Calculated properties

Q: What does r²SCAN give for Ni4 V3 (I4/mmm)?
A: The bulk modulus K is 225 GPa.

Task: estimate the r2SCAN+rVV10 result for Cu3 O2 Tl1 (P$\bar{3}$m1).
Answer: cell volume per atom 15.2 Å3/atom

As measured, Fe2B (I4/mcm) has a volume of 9.24 Å³/atom (diffraction).
Q: What does r²SCAN give for CuAl2-type diiron boride?
A: The cell volume per atom is 9.2 Å3/atom.

Q: What does r2SCAN+rVV10 give for Cs6BSb3 (P21/m)?
A: The magnetic moment is 0.00 Bohr magnetons per atom.

Task: estimate the r2SCAN+D4 result for C1 Lu2 Y1 (P$\bar{3}$m1) (remark: the magnetic order is undecided).
Answer: largest site-resolved magnetic moment 0.13 μ_B, magnetic polarization J 0.03 T and magnitude of the spin polarization at the Fermi level 36 %

Task: estimate the r²SCAN result for the (100) face of Nb2 Ni9 Ta1 (I4/mmm) (spin-restricted).
Answer: surface energy 2.89 J m-2

Task: estimate the r²SCAN result for the (221) surface of ErPt3 (Pm-3m).
Answer: work function 4.24 eV

Task: estimate the HSE result for B2 Bi1 In1 O6 (R$\bar{3}$).
Answer: magnetic moment 0.00 Bohr magnetons per atom

Q: What does r²SCAN give for K1 Mo2 O5 (P2/m)?
A: The heat of formation is -2.14 eV atom⁻¹.

Q: What does r²SCAN give for Al3 Au1 Cd1 Ni1 Pd3 (Amm2)?
A: The mass density is 9.66 g/cm³, the energy above the convex hull of competing phases is 9 meV atom⁻¹, the cohesion energy is 4.26 eV atom⁻¹ and the density of states at the Fermi level is 0.35 per eV per atom.

Q: What does r²SCAN give for the (111) face of C4 Hf2 Nb1 Ti1 (P2/m)?
A: The surface energy is 1.67 J m-2.

Task: estimate the r²SCAN result for C1 Mo1 Re2 (P3m1).
Answer: mass density 15.82 g/cm³, energy above the convex hull of competing phases 84 meV atom⁻¹, cohesion energy 7.09 eV atom⁻¹ and density of states at the Fermi level 0.50 per eV per atom